DFT (PBE) gives NdAlSi [I4_1md] (-1.5% (001) biaxial strain) a lattice strain perpendicular to the (001) planes of 0.811 %.
DFT (PBEsol) gives Nb2GeO6 [P-3m1] a lowest zone-centre optic mode frequency (negative when imaginary) of -91.87 cm-1.
r2SCAN meta-GGA predicts that TiMoCu [F-43m] (keeping the TiMoAl lattice) has an electronic DOS in a window of about ±0.2 eV centered on the Fermi energy of 0.353 states/eV per atom, a mean carrier speed at the Fermi energy of 2.366 10⁵ m/s, a degree of spin polarisation around EF of -46.29 % and a maximum site-projected spin moment of 1.529 Bohr magnetons.
DFT (PBE) gives vacancy-ordered double perovskite dipotassium hexaiodoplatinate [Fm-3m] a volumetric mass density of 4.630 g/cc, a mean nearest-neighbour distance of 2.999 Å, a unit cell dimension a of 11.41 Å and a mean radius of the first coordination shell around the iodine site of 2.703 Å. Experimentally, it has a density of 4.96 g/cm³ (cubic).
LAK predicts that HfNb3Si3Ge [Pm] has an average volume per atom of 16 A^3/atom.
DFT (PBE) gives InAlO3 [R32] (remark: doubtful) a hole effective mass mh* harmonically averaged over directions of 1.736 m0.
DFT (PBEsol) gives ordered Ge0.75Si0.25O2 [P2/m] ((010) biaxial strain, ε∥ = +2.4%, ε⊥ = 0) a mean nearest-neighbour distance of 1.864 Å, a distance from oxygen to the closest atom in its first coordination shell of 1.832 Å and a longest center-to-vertex distance in the O coordination polyhedron of 1.993 Å.
DFT (PBEsol) gives TiNbO4 [Pca2_1] (remark: doubtful: it includes the strain energy of another functional's geometry) an E_f of -3.0 eV atom⁻¹.
DFT (PBE) predicts that RuCoSi2 [P2_1] (+3.6% shear deformation between [010] and [100]) has a magnetic moment per atom of 0.2 μB per atom.
r2SCAN meta-GGA gives CuP2 [P21/c] (+2.4% uniaxial strain along [010]) (remark: without LO-TO splitting) a highest optical phonon frequency at Γ of 485 cm-1. As measured, CuP2 (monoclinic, P21/c) has a highest zone-centre phonon of 496 cm⁻¹ (film, 300 K, Raman).
DFT (PBE) gives PbZnSeTe [P3m1] a volumetric mass density of 5.719 g/cc, a mean nearest-neighbour distance of 2.674 Å, a unit cell dimension a of 4.411 Å, a lattice parameter c of 8.256 Å and a mean bond length between the Zn site and its 4 nearest neighbours of 2.648 Å.
DFT (PBE) gives SrPbTi2O6 [P4/mmm] (remark: doubtful) an electron effective mass m* of 0.65 m0.